Simulation summary

Zn3AlSe4 in P-43m
functional: r2SCAN, for the best-conducting or the mean polarisation
first plasmon energy Ep (best-conducting or mean polarisation): 1.53 eV

rhombohedral NbV3O6 in No. 146, double counting: following, bands: r2scan, kelvin: 600, wavelength: 633
functional: r2SCAN+DMFT at 600 K with no U on the anions, paramagnetic, at long wavelengths
static electronic refractive index (DFT+DMFT): 2.82

tetragonal BeZn2SiAs2Se2 in No. 115, temperature: 300
functional: Boltzmann equation in PET-MAD, on a structure that the potential relaxed and DFT didn't
off-diagonal share of the lattice thermal conductivity at 300 K in an MLIP-based BTE calculation: 0.29 %
four-phonon scattering fraction for heat-carrying phonons at 300 K (BTE, MLIP): 7.3 %
phonon mean free path at 50% cumulative lattice thermal conductivity at 300 K (BTE, machine-learning potential): 135.4 nm
BTE-calculated a-axis lattice thermal conductivity κL at T = 300 K using a machine learning potential (MLP): 24.60 W/m-K
BTE-calculated LTC along the b axis at 300 K using a machine-learning force field (MLFF): 24.60 W/m-K
lattice thermal conductivity κL in the c direction at 300 K from the phonon BTE with a machine learning interatomic potential: 16.88 W/m-K

orthorhombic NaBi2 in No. 65
functional: r2SCAN+rVV10
volume: 29.1 Å³ per atom

orthorhombic NaSr2Nb5O10 in No. 26
functional: r²SCAN
volume: 12.9 Å³ per atom

TaNbMn2Co4 in P4/mmm
functional: r²SCAN
maximum local moment m_max: 3.57 Bohr magnetons
magnetic polarization J: 1.33 T
magnitude of the spin polarization at the Fermi level: 85 %
FM stabilisation energy against the most favourable competing order: 109 meV per magnetic atom

cubic PdIn in No. 221
functional: r²SCAN
width of the photon-energy interval showing hyperbolic behaviour: 0.00 eV
metric chroma (C*): 1
CIELAB lightness: 71
CIELAB red–green component: 1
b* value: 0.0
lowest plasma energy Ep over electric-field directions: 8.00 eV

monoclinic ErLuO2(O2) in No. 8
functional: r²SCAN
bulk modulus: 173 GPa

CuHgCdInS4 in I-4, (110) surface
functional: r2SCAN+rVV10
surface energy σ: 0.56 J/m^2

rhombohedral Mg2ScNbO6 in No. 146, temperature: 300
functional: Boltzmann equation in PET-MAD, on a structure that the potential relaxed and DFT didn't
four-phonon scattering fraction for heat-carrying phonons at 300 K (BTE, MLIP): 4.0 %
phonon mean free path at 50% cumulative lattice thermal conductivity at 300 K (BTE, machine-learning potential): 34.1 nm
BTE-calculated a-axis lattice thermal conductivity κL at T = 300 K using a machine learning potential (MLP): 7.16 W/m-K
BTE-calculated LTC along the b axis at 300 K using a machine-learning force field (MLFF): 7.16 W/m-K
lattice thermal conductivity κL in the c direction at 300 K from the phonon BTE with a machine learning interatomic potential: 6.68 W/m-K

trigonal InMoN2 in No. 156
functional: PBEsol
volume: 12.8 Å³ per atom

rock-salt cadmium sulphide
functional: r²SCAN
bulk modulus: 82 GPa
lab value: CdS (P63mc): bulk modulus 62 GPa